First-principles data

PBE+D3(BJ) gives trigonal ZrHf$_2$S$_4$Se$_2$ in P3m1 a heat of formation of -1.58 eV atom⁻¹.
PBE+D3(BJ) gives monoclinic Sn$_2$SiGe$_7$C$_{10}$ in C2 (shear strain of +0.75% between the [100] and [001] directions) a calculated band-gap energy of 1.43 eV.
PET-MAD-S 1.6+D3(BJ) (machine-learned potential) predicts that orthorhombic SbSBr in Pnma has an atomic volume of 26.9 A^3/atom. Measurements on it find a volume of 26.18 Å³/atom (diffraction).
DFT (PBE) predicts that monoclinic Pb$_5$CdTe$_6$ in C2/m (+4.5% uniaxial strain parallel to [010]) (remark: without LO-TO splitting) has a highest phonon wavenumber at q = 0 (without LO–TO splitting) of 111 cm⁻¹.
revPBE gives ordered MgTe₀.₂₅Se₀.₂₅S₀.₅ in No. 8 a heat of formation of -1.25 eV atom⁻¹.
DFT (r2SCAN) gives orthorhombic RhCuAl$_4$ in Cmmm (at p = 5 GPa) a DOS within ~0.2 eV of E$_F$ of 0.356 states/eV per atom.
DFT (PBE) predicts that cubic BaMgFeH$_6$ in F-43m has a heat of formation of -0.24 eV atom⁻¹.
CHGNet 0.3.0 (machine-learned potential) predicts that tetragonal YBaCuFeO$_5$ in P4mm (ε$_{biax}$ = -2.4% in the (001) plane) has an elastic strain energy of 12.48 meV per atom and a ⟨σ$_∥$⟩ (tension positive) of -6.309 GPa.
revTPSS predicts that B2 ZrCo has a DOS within ~0.2 eV of E$_F$ of 0.683 states/eV per atom, a Fermi-surface average of v$_F$ of 4.799 10⁵ m/s, a near-E$_F$ spin polarization of 60.29 % and a largest on-site spin moment of 1.160 μ_B.
DFT (LDA) gives cubic NiCu$_2$ in Fm-3m an atomic volume of 12.5 A^3/atom.
PET-MAD-S 1.6 (machine-learned potential) predicts that monoclinic Cs$_5$RbBr$_6$ in P2/m has a G$_{VRH}$ of 9.69 GPa and a Young's modulus (Voigt–Reuss–Hill average) of 23.54 GPa.
WC predicts that tetragonal HfTi$_2$N$_3$ in I4/mmm (remark: doubtful: it includes the strain energy of another functional's geometry) has a heat of formation of -1.86 eV atom⁻¹.
DFT (r2SCAN) predicts that Cu2ClBr in P3m1 has an atomic volume of 21.1 A^3/atom.
DFT (PBEsol) predicts that monoclinic CoNi$_3$Si$_8$ in C2/m (-0.5% uniaxial strain parallel to [010]) has a unit cell dimension a of 12.57 Å, a b lattice parameter of 3.774 Å, a lattice parameter c of 6.559 Å, a calculated density of 4.984 g/cc, an average nearest-neighbor distance of 2.300 Å and a shortest center-to-vertex distance in the Ni coordination polyhedron of 2.303 Å.
MACE-MPA-0 (machine-learned potential) gives triclinic YScNb$_2$O$_8$ in P1 (-1% uniaxial strain parallel to [010]) an elastic strain energy of 0.702 meV per atom and a uniaxial tensile stress (negative in compression) of -1.873 GPa.
DFT (PBEsol) gives rhombohedral GaAlP$_2$ in R3m (ε$_{biax}$ = -2.4% in the (0001) plane) (remark: without LO-TO splitting) a highest phonon wavenumber at q = 0 (without LO–TO splitting) of 462 cm⁻¹.
AM05 predicts that fluorite-type Al$_2$Cu in Fm-3m (relaxed from Fm-3m) has a heat of formation of -0.13 eV atom⁻¹. In the lab, Al2Cu (I4/mcm) shows a formation enthalpy of -9.75 kcal/mol (298 K).
r2SCAN+rVV10 predicts that monoclinic GePS$_3$ in Pc (with the lattice vectors of SnPS$_3$) has a calculated E$_g$ (direct) of 2.466 eV.
PET-MAD-S 1.6 (machine-learned potential) gives orthorhombic SiSn in Pmma (ε$_{biax}$ = -2.4% in the (001) plane) a lowest zone-center optical phonon frequency (negative if imaginary) of 72.51 cm⁻¹.
DFT (PBE) gives hexagonal TaWN$_2$ in P-6m2 an atomic volume of 10.6 A^3/atom.
DFT (r2SCAN) predicts that BaSrZr2O6 in P4/mmm has a bulk modulus B of 165 GPa.
DFT (PBE) predicts that cubic Y$_3$TlZnP$_4$ in P-43m (under uniaxial strain of +1.6% in the [111] direction, other dimensions fixed) has a directionally averaged hole effective mass (harmonic mean) of 0.840 m_e, an elastic strain energy of 1.046 meV per atom and a uniaxial tensile stress (negative in compression) of 0.802 GPa.
DFT (PBEsol) predicts that diamond (C) (+3% uniaxial strain parallel to [001]) has an atomic volume of 5.8 A^3/atom. In the lab, unstrained C (Fd-3m) shows a volume of 5.67 Å³/atom (313 K, diffraction).
AM05 predicts that monoclinic PtNi$_4$CuAl$_6$ in Pm (remark: doubtful: it includes the strain energy of another functional's geometry) has a heat of formation of -0.64 eV atom⁻¹.